Calculated properties

Task: estimate the PET-OMAD-S (machine-learned potential) result for ordered Hf0.2Zr0.4Ti0.4N (R3m, No. 160) (biaxial ε∥ = +0.8%, (0001) plane).
Answer: V/N 11 Å^3/atom

Q: What does HSE06@PBE give for orthorhombic germanium monosulfide ((100) plane strained biaxially by -1.5%, remaining dimensions unchanged)?
A: The theoretical smallest valence-to-conduction band gap at the same k-point is 1.507 eV.
In the lab, unstrained GeS (Pnma) shows a smallest direct gap of 1.6 eV (single crystal, room-temperature absorption).

Q: What does PBEsol give for B7N6Sb (I-4m2, No. 119)?
A: The ρ_calc is 4.460 g/cm3, the average nearest-neighbour interatomic distance is 1.640 Å, the lattice constant a is 2.589 Å, the c is 31.27 Å and the average distance from the Sb site to its 4 nearest neighbors is 2.589 Å.

Task: estimate the PBE result for Sr2HfTiO6 (Amm2) (remark: doubtful).
Answer: average electron effective mass 2.92 m0

Q: What does vdW-DF-cx give for Pb2TiSnO6 (Pmm2, No. 25)?
A: The theoretical smallest valence-to-conduction band gap at the same k-point is 1.852 eV.

Task: estimate the PET-OMat-S (machine-learned potential) result for Hf2ZrGeO8 (P2).
Answer: V/N 13 Å^3/atom

Task: estimate the GW (G0W0@PBE) result for wurtzite magnesium telluride (biaxial ε∥ = +1%, (0001) plane).
Answer: theoretical smallest valence-to-conduction band gap at the same k-point 3.438 eV
When unstrained MgTe (β, wurtzite, P63mc) is measured, the band gap is 3.49 eV (direct).

Q: What does TPSS give for CrMoN2 (P3m1, No. 156) (under uniaxial strain of -3% in the [1-100] direction)?
A: The V/N is 9 Å^3/atom.

Task: estimate the r2SCAN result for Ge3Si (P3m1) (+2.4% biaxial strain in the (0001) plane).
Answer: min. optical phonon freq. at Γ (imag. as negative) 54.76 1/cm

Q: What does PBEsol give for ordered W0.5Mo0.5N (P63/mmc, No. 194) (biaxial ε∥ = -1.6%, (0001) plane)?
A: The V/N is 10 Å^3/atom.

Q: What does MACE-MPA-0+D3(BJ) (machine-learned potential) give for SnPtS4 (P2/m, No. 10) (biaxial ε∥ = -1.5%, (001) plane)?
A: The V/N is 20 Å^3/atom.

Task: estimate the SevenNet-l3i5 (machine-learned potential) result for a 2D form of Sn2PtS2Se4 (both in-plane lattice constants changed by +1.6%).
Answer: energy difference ΔE with respect to the unstrained lattice 3.949 meV per atom and mean in-plane 2D stress (positive = tensile) 0.937 N/m

Task: estimate the PBEsol+D3 result for Bi3As5O12 (P1).
Answer: average electron effective mass 1.26 m0

Task: estimate the PBEsol result for Li2VSe2 (Fmm2) (-1% biaxial strain in the (001) plane).
Answer: V/N 20 Å^3/atom

Task: estimate the PBEsol result for ordered AlP0.6As0.4 (R3m, No. 160).
Answer: V/N 21 Å^3/atom

Q: What does r2SCAN give for PbSbO3 (Pm-3m, No. 221)?
A: The V/N is 15 Å^3/atom.